DFT results

crystal  symmetry  case  method  remark  volume [Å³ per atom]  lab value
orthorhombic manganese sulfide (MnS)  Cmc21  -  WC  -  19.4  MnS (F-43m): volume 21.95 Å³/atom (diffraction)
rhombohedral Sn3SiS8  R-3m  -  PET-OMAD-S (machine-learned potential)  -  21.6  -
tetragonal intermetallic CoCuAg2  P4/mmm  -  SevenNet-l3i5 (machine-learned potential)  -  14.9  -
trigonal AlIn2Te2S2  P3m1  4.5 GPa  PBE+D3(BJ)  -  25.2  -
ZrAl  R-3m  -  MACE-MPA-0 (machine-learned potential)  -  19.8  -
trigonal TiWSeTe3  P3m1  -  rev-vdW-DF2  -  25.1  -
cubic intermetallic LiAg2Al  Fm-3m  -  PBE+D3  -  15.2  volume 15.74 Å³/atom (diffraction)
monoclinic MgCdZn4O6 (magnesium cadmium zinc oxide)  Cm  -  PBEsol  -  12.5  -
hexagonal SiGe3  P-6m2  uniaxial [1-100] strain of +1%  AM05  -  22.4  -
rock-salt chromium nitride  -  -  LDA  not the ground state  8.0  volume 8.92 Å³/atom (diffraction)
rock-salt barium selenide  Fm-3m  -  PBEsol  -  35.6  volume 35.94 Å³/atom (diffraction)
hexagonal indium monotelluride (InTe)  P63/mmc  uniaxial [11-20] strain of +1.6%  PBE+D3(BJ)  -  35.7  unstrained InTe (Fm-3m): volume 29.22 Å³/atom (diffraction)
rock-salt hafnium nitride  -  +1.5% (001) biaxial strain  LDA  -  11.4  unstrained HfN (Fm-3m): volume 11.53 Å³/atom (diffraction)
hexagonal Y3TiO6 (yttrium titanium oxide)  P-62m  +2.25% (0001) biaxial strain  r²SCAN  -  17.6  -
orthorhombic YIn3N4 (yttrium indium nitride)  Cmmm  -  PBE  -  13.5  -
cubic mercury telluride (HgTe)  F-43m  2 GPa  PET-OMat-S (machine-learned potential)  -  35.1  HgTe (F-43m) at ambient pressure: volume 33.50 Å³/atom (diffraction)
tetragonal intermetallic Co4FePt3  I4/mmm  +3% (001) biaxial strain  EAM (force field)  -  12.3  -
Cr3NiSb4  P-3m1  -  r²SCAN  -  20.3  -
HfPtS4  P2/m  +2% biaxial strain in the (100) plane  PBE+D3(BJ)  -  20.2  -
tetragonal GeBi2S2Te2  I-4m2  4 GPa  r²SCAN  -  27.9  -
cubic intermetallic PtFeNiAl  F-43m  -  PET-OMat-S (machine-learned potential)  -  13.2  -
half-Heusler BiNiY  -  -  r²SCAN  -  22.4  -
Ni3In2Bi2  C2/m  +1.5% biaxial strain in the (100) plane  optB88-vdW  -  21.1  -
LiZn4PBi2  P4/mmm  -  PET-OMat-S (machine-learned potential)  -  28.2  -